Computed values

TaNaOCl₄ (C2), (100)-plane biaxial strain: -2.4%, cell clamped out of plane / HSE06+D3(BJ) / wavenumber of the lowest-lying optical phonon at the Brillouin zone centre (negative if imaginary) 37.49 cm-1
Ti₃N (P6₃22) / PET-OMat-S (machine-learned potential) (remark: without LO-TO splitting) / highest-frequency Γ mode without LO–TO splitting 580 cm-1
CsPdO6Cl (P312) / MACE-MPA-0+D3(BJ) (machine-learned potential) (remark: without LO-TO splitting) / highest-frequency Γ mode without LO–TO splitting 619 cm-1
Ga₃BP₃Sb (Amm2) / DFT-r2SCAN / E_f -0.3 eV atom⁻¹
ZnCaO₂ (P4̄m2) / DFT-PBEsol / mh* (harmonic average over directions) 3.174 m₀
TiScSi (P4/nmm) / vdW-DF3-opt2 / electronic density of states near the Fermi level (within about 0.4 eV) 0.922 states/eV per atom
ZnPdLaGe₂ (I4̄m2) / optB88-vdW / E_f -0.7 eV atom⁻¹
Ni₂SiO₄ spinel, (111)-plane biaxial strain: +3%, cell clamped out of plane / TASK / magnetization M 0.6 μ_B/atom
LaMn2O6 (P-31m) / PBEsol+SOC / magnetization M 0.6 μ_B/atom
Cd₂Sc (P6/mmm) / DFT-HSE06 (remark: without LO-TO splitting) / highest-frequency Γ mode without LO–TO splitting 164 cm-1
Cs2TeBr4I2 (C2/m) / DFT-HSE06 / calculated energy band gap 2.1 eV; vs lab value: Cs2TeBr4I2 (alloy, Fm-3m): optical gap = 1.73 eV (300 K, UV-visible absorption onset)
cinnabar (HgS) (P3₂21) / r²SCAN+rVV10 / average volume per atom 24 Å^3/atom; vs lab value: volume = 23.55 Å³/atom (diffraction)
Fe₂BaPAs (I4mm), +1.5% strain applied along the [100] axis / DFT-PBEsol (remark: without LO-TO splitting) / highest-frequency Γ mode without LO–TO splitting 422 cm-1
wakefieldite (VYO₄) / DFT-r2SCAN / a 7.131 angstrom / unit-cell parameter c 6.296 angstrom / density 4.229 g/cm^3 / ⟨dNN⟩ 1.810 angstrom / shortest bond length from V to its first coordination sphere 1.711 angstrom / longest V–X distance (X = first-shell neighbor) 1.711 angstrom; vs lab value: a = 7.123, c = 6.292 Å (zircon type), density = 4.23 g/cm³ (zircon, single crystal)
SrMg5As4 (P-3m1) / PET-OMat-S+D3(BJ) (machine-learned potential) / bulk modulus B0 55 GPa
BaSrO8 (C2) / DFT (LDA) / E_f -1.5 eV atom⁻¹
Al₂Co (Fm3̄m) / DFT-HSE06 / wavenumber of the lowest-lying optical phonon at the Brillouin zone centre (negative if imaginary) 270.9 cm-1
AlCuCo₂ (Fm3̄m) / DFT-HSE06 / calculated energy band gap 0.0 eV
PdRh₂Zr (P4/mmm), in the unit cell of TiRh₂Pd / DFT-PBEsol / ρλ figure of merit for basal-plane transport 7.358 10⁻¹⁶ Ω m² / ρλ along the c-axis 8.224 10⁻¹⁶ Ω m²
AlGa4Sb2As3 (Cm) / PET-OMAD-S (machine-learned potential) / bulk modulus B0 57 GPa
Mg₇SrO₈ (P3m1) / DFT-PBEsol / average volume per atom 13 Å^3/atom
RhAg₃ (P6₃/mmc) / DFT-r2SCAN / electrical resistivity at 300 K 12 μΩ cm
SnGe (R3̄m), under 2 GPa pressure / DFT-PBEsol / average volume per atom 28 Å^3/atom
AlHg₂CuSe₄ (I4̄2m) / MACE-MPA-0 (machine-learned potential) (remark: without LO-TO splitting) / highest-frequency Γ mode without LO–TO splitting 308 cm-1